Simulation summary

1. CsKCd2OSe2 [Cm]: HSE06 calculated electronic band gap 2.41 eV
2. Co2Si [P-62m, hexagonal], same cell size and shape as Pd2Si: SevenNet-0 (machine-learned potential) softest optical mode frequency at q = 0 (negative if unstable) -43.47 cm^-1
3. BaZn2 [P6/mmm, hexagonal]: r²SCAN+SOC electronic density of states near the Fermi level (within about 0.4 eV) 0.788 states/eV per atom
4. Cd6S2Te3Se [Cm, monoclinic]: PBEsol cell volume per atom 29.8 Å^3/atom
5. KBrF2 [P63/mmc]: PBEsol me* 1.05 m0
6. Sr3CaO4 [Cmmm, orthorhombic]: B3LYP calculated minimum direct band gap 5.202 eV
7. WInO4 [Cmmm, orthorhombic], (001) biaxial strain, ε = +1%: TPSS electronic density of states near the Fermi level (within about 0.2 eV) 0.200 states/eV per atom, strain energy 1.968 meV per atom, mean biaxial stress (tension positive) 2.798 GPa
8. ScAlN2 [R3m, rhombohedral], at 4 GPa: r2SCAN (remark: doubtful) harmonic mean of the directional hole effective masses 3.930 m0
9. CsLuSe2 [P63/mmc], on the lattice of CsLuS2: PBEsol static dielectric constant κ 11.8
10. LaRhSi3 [I4mm]: r2SCAN lattice constant a 4.273 Å, unit-cell parameter c 9.861 Å, mass density 6.015 g/cc, mean nearest-neighbour distance 2.539 Å [lab value: a = 4.269, c = 9.836 Å (BaNiSn3-type tetragonal, 300 K, powder X-ray diffraction)]
11. Ti6AlSb2 [P-62m, hexagonal]: vdW-DF-C09 calculated electronic band gap 0.00 eV
12. WZrS2Se2 [P3m1, trigonal], (0001) biaxial strain, ε = -0.8%: r²SCAN+rVV10 electronic density of states near the Fermi level (within about 0.2 eV) 0.256 states/eV per atom, strain energy 1.885 meV per atom, mean biaxial stress (tension positive) -1.803 GPa